{"formula": "LaRuNAs", "sg": "P4/nmm, tetragonal", "xc": "r²SCAN", "density of states within about 0.2 eV of the Fermi energy [states/eV per atom]": 0.360}
{"formula": "Mg2BN2Cl", "sg": "C2/c, monoclinic", "xc": "PBEsol0", "average volume per atom [A^3/atom]": 14.6, "expt.": "Mg2BN2Cl (Pbca): volume 14.26 Å³/atom (diffraction)"}
{"formula": "Ni2GaAl", "sg": "P63/mmc, hexagonal", "xc": "WC", "density of states within about 0.2 eV of the Fermi energy [states/eV per atom]": 0.453, "total energy with respect to the Fm-3m structure [meV atom⁻¹]": 39.31}
{"formula": "MgTaIr2", "sg": "P4/mmm, tetragonal", "xc": "LAK", "density of states within about 0.2 eV of the Fermi energy [states/eV per atom]": 0.472, "mean carrier speed at the Fermi energy [10⁵ m/s]": 6.305}
{"formula": "In5AlAs3Bi3", "sg": "P3m1, trigonal", "case": "ε_[11-20] = -3%, uniaxial", "xc": "PET-OMat-S+D3(BJ) (machine-learned potential)", "average volume per atom [A^3/atom]": 32.0}
{"formula": "SrMgAgSn2", "sg": "I-4m2, tetragonal", "case": "ε_[001] = +3%, uniaxial", "xc": "GGA-PBEsol", "density of states within about 0.2 eV of the Fermi energy [states/eV per atom]": 0.226, "ΔE vs. the undeformed cell [meV atom⁻¹]": 5.251, "σ (uniaxial, tension positive) [GPa]": 2.115}
{"formula": "TiReSi", "sg": "P-62m", "xc": "r²SCAN", "300 K lattice-scattering resistivity in the basal plane [micro-ohm cm]": 92.06, "phonon-limited resistivity along the c axis at 300 K [micro-ohm cm]": 31.45, "electron-phonon coupling strength λ": 0.263, "electronic mean free path at T = 300 K [nm]": 6.756}
{"formula": "MoTi2Al", "sg": "Fm-3m, cubic", "xc": "r²SCAN", "minimum optical phonon frequency ω_min at the Γ point (imaginary modes negative) [cm-1]": 177.3}